DFT results

2H-silver aluminate, -1% (0001) biaxial strain / r2SCAN0 / calculated E_gap: 3.89 eV; vs measured: unstrained AgAlO2 (Pna21): band gap = 2.95 eV (powder)
orthorhombic ZnCdTi4O10 in #38 / HSE06 / calculated E_gap: 4.79 eV
Ba2Ga2O5 in Imma / HSEsol+SOC / calculated E_gap: 2.78 eV
monoclinic Cs4AuI2Cl in #10 / MGGAC / calculated E_gap: 3.47 eV
tetragonal barium indate in #123 / r2SCAN / calculated E_gap: 0.73 eV; vs measured: Ba2In2O5 (Ima2): optical gap = 2.94 eV (at an unstated temperature, by diffuse reflectance spectroscopy, on a polycrystal)
monoclinic Sn5SeTe4 in #12 / HSE06 (remark: doubtful: the gap is so narrow that the bands may be crossed or inverted) / calculated E_gap: 0.13 eV
3R-NbSe2 in R3m, -1.5% uniaxial strain along [11-20] / HSE12s / calculated E_gap: 0.00 eV; vs measured: unstrained NbSe2 (P63/mmc): band gap = 0 eV (a metal, no gap)
tetragonal zinc tin phosphide in #115, -1% (001) biaxial strain / PBEsol / calculated E_gap: 0.50 eV; vs measured: unstrained ZnSnP2 (chalcopyrite, I-42d): band gap = 1.66 eV (at Γ)
tetragonal TaZnAl2 in #119 / HISS / calculated E_gap: 0.00 eV
cubic GaAl3Sb4 in #215 / r2SCAN / calculated E_gap: 0.74 eV
monoclinic Ca2FeCo3Si2P2 in #5, +1.2% (001) biaxial strain / mTASK / calculated E_gap: 0.00 eV
C40 chromium disilicide in #180, -2.4% [0001] uniaxial strain / LDA / calculated E_gap: 0.28 eV; vs measured: unstrained CrSi2 (P6222): band gap = 0.3 eV (approximate)
orthorhombic Sc2ZrS4 in #65 / HSE06 / calculated E_gap: 0.00 eV
CsRbSb2STe3 in P1 / HSE06 / calculated E_gap: 1.81 eV
monoclinic Cu2HgSiSeS2Te in #8, -1% [100] uniaxial strain / r2SCAN / calculated E_gap: 0.48 eV
tetragonal Sr2CuInO3S in #129 / evGW0@r2SCAN / calculated E_gap: 1.92 eV; vs measured: band gap = 2.29 eV (powder, diffuse reflectance)
cubic MgScCu2 in #225, +2% (111) biaxial strain / WC / calculated E_gap: 0.00 eV
orthorhombic NaCaClBr2 in #63 / evGW@r2SCAN / calculated E_gap: 7.68 eV
cubic Mn2GaGe in #225 / HSE06 / calculated E_gap: 0.00 eV
rhombohedral Hf2VMo2 in #166, +3.6% [11-20] uniaxial strain / LDA / calculated E_gap: 0.00 eV
VMn2 in I4/mmm / PBEsol / calculated E_gap: 0.00 eV
tetragonal Hf3SnO8 in #121, +3.6% (001) biaxial strain / DD-RSH-CAM / calculated E_gap: 6.02 eV
Pt3Zn2Al in Cmmm / LDA / calculated E_gap: 0.00 eV
CaF2 in Fm-3m, -1.5% uniaxial strain along [111] / HSE06 / calculated E_gap: 9.44 eV; vs measured: unstrained CaF2 (Fm-3m): band gap = 12.5 eV
orthorhombic Ti5Pd in #65, +1% [100] uniaxial strain / HSE06 / calculated E_gap: 0.00 eV
rhombohedral Pb8S3Se4Te in #160 / HSE06 / calculated E_gap: 0.84 eV
Cd2HgZnSe3S in Pmm2, +1.2% biaxial strain in the (001) plane / PBEsol / calculated E_gap: 0.19 eV
tetragonal Ti4WCu3 in #123 / HSE06 / calculated E_gap: 0.00 eV
GaAl5Sb3As3 in P3m1 / HSE06 / calculated E_gap: 0.56 eV
hexagonal MgCo6P4 in #187 / HSE06 / calculated E_gap: 0.00 eV
trigonal Ca2In2S5 in #164, (0001) biaxial strain, ε∥ = +1.6%, ε⊥ = 0 / vdW-DF2 / calculated E_gap: 0.22 eV
Nb3Rh in P4/mmm / HSE06 / calculated E_gap: 0.00 eV; vs measured: Nb3Rh (A15, Pm-3n): band gap = 0 eV (a metal, no gap)